hexagonal GaP
functional: BLYP+D3
volume per atom: 21.5 Å3/atom
lab value: GaP (F-43m): volume = 20.24 Å³/atom (diffraction)

fluorite PrO₂, 4 GPa
functional: PBEsol+U
volume per atom: 13.1 Å3/atom
lab value: PrO2 (Fm-3m) at ambient pressure: volume = 13.08 Å³/atom (diffraction)

Cd₂Zn₈S₈TeSe (Pm), uniaxially strained by -1.5% along [100]
functional: Stillinger-Weber (force field)
volume per atom: 21.8 Å3/atom

BaHfN₂ (R3m), (0001) in-plane biaxial strain of -1.2%
functional: GGA-PBEsol
volume per atom: 19.0 Å3/atom